{"formula": "ordered Hf0.25Zr0.75C", "sg": "Pm-3m, cubic", "case": "+2.4% biaxial strain in the (110) plane, other dimensions held", "xc": "GGA-PBEsol", "mean distance to the nearest neighbour [Å]": 2.355, "shortest distance from C to its first shell of neighbours [Å]": 2.355, "longest distance from C to its first shell of neighbours [Å]": 2.383}
{"formula": "BiAsSe2Te", "case": "two-dimensional (2D) nanosheet", "xc": "HSE", "remark": "doubtful", "electron affinity [eV]": 4.81}
{"formula": "8H-SiC", "sg": "P63mc", "case": "-0.8% uniaxial strain along [1-100]", "experiment": "unstrained SiC (8H1 (ccch stacking), P63mc): a = 3.079, c = 20.147 Å; unstrained SiC (α, P63mc): density = 3.17 g/cm³ (ceramic, sintered with B and Al additions, about 99% dense)", "xc": "GGA-PBE", "lattice constant a [Å]": 3.078, "lattice constant c [Å]": 20.25, "density [g/cm³]": 3.190, "mean distance to the nearest neighbour [Å]": 1.887, "shortest distance from C to its first shell of neighbours [Å]": 1.886, "longest distance from C to its first shell of neighbours [Å]": 1.902}
{"formula": "ordered MgSn0.5Ge0.5O3", "sg": "R3, rhombohedral", "xc": "GGA-PBE", "shear modulus (Hill average) [GPa]": 94.87, "Young's modulus (Hill average) [GPa]": 239.2, "elastic constant C11 [GPa]": 303.6, "elastic constant C12 [GPa]": 113.4, "elastic constant C13 [GPa]": 95.31}
{"formula": "ordered CdS0.75Se0.25", "sg": "P3m1, trigonal", "xc": "WC", "theoretical smallest direct gap [eV]": 0.662}
{"formula": "NiPdSi2 (nickel palladium silicide)", "sg": "P2_1, monoclinic", "xc": "r²SCAN", "volume [Å³/atom]": 12.7}
{"formula": "ScNbO4", "sg": "P-4m2", "case": "at 2 GPa", "xc": "GGA-PBE", "change in volume [%]": -1.215}
{"formula": "Ge2SiC", "sg": "P3m1, trigonal", "case": "at 16 GPa", "xc": "r²SCAN", "change in volume [%]": -13.05}
{"formula": "ordered SnS1.25Te0.75", "sg": "Cm, monoclinic", "xc": "PBE+SOC", "density of states within about 0.4 eV of the Fermi level [states/eV per atom]": 0.249}
{"formula": "Hf3SnO8 (hafnium tin oxide)", "sg": "Amm2, orthorhombic", "xc": "GGA-PBEsol", "formation energy [eV/atom]": -3.13}
{"formula": "ordered W0.5Mo0.5O3", "sg": "P4/mmm, tetragonal", "case": "at 4 GPa", "xc": "GGA-PBEsol", "change in volume [%]": -1.627}
{"formula": "ordered In0.25Ga0.75N", "sg": "Pm, monoclinic", "case": "+1% uniaxial strain along [010]", "experiment": "In0.25Ga0.75N (alloy, P63mc): band gap = 2.55 eV (film, 105 nm, 295 K, optical transmission)", "xc": "HSE06@PBE", "theoretical band gap [eV]": 1.94}
{"formula": "beta-gallium(II) selenide", "case": "-0.8% biaxial strain in the (0001) plane", "xc": "vdW-DF-cx", "energy relative to the unstrained cell [meV/atom]": 0.959, "mean in-plane stress, positive in tension [GPa]": -0.764}
{"formula": "ordered CoPtSi0.5Ge0.5", "sg": "P-6m2, hexagonal", "case": "at 4 GPa", "xc": "r²SCAN", "theoretical band gap [eV]": 0.00}
{"formula": "GdPd intermetallic", "sg": "Cmcm, orthorhombic", "case": "-1.5% uniaxial strain along [010]", "experiment": "unstrained GdPd (Cmcm): volume = 22.41 Å³/atom (diffraction)", "xc": "PET-OMat-S (machine-learned potential)", "volume [Å³/atom]": 23.3}
{"formula": "ordered PbSe0.5Te0.5", "sg": "P4mm, tetragonal", "case": "+0.5% uniaxial strain along [001]", "xc": "GGA-PBEsol", "volume [Å³/atom]": 31.4}